Computed values

gallium antimonide, biaxial ε_∥ = +1.5%, (110) plane by DFT (PBE) (remark: without LO-TO splitting) -> maximum zone-center phonon frequency (no LO-TO splitting) 207 cm^-1 [observed: unstrained GaSb (zinc blende, F-43m): highest zone-centre phonon 225.6 cm⁻¹ (Raman scattering)]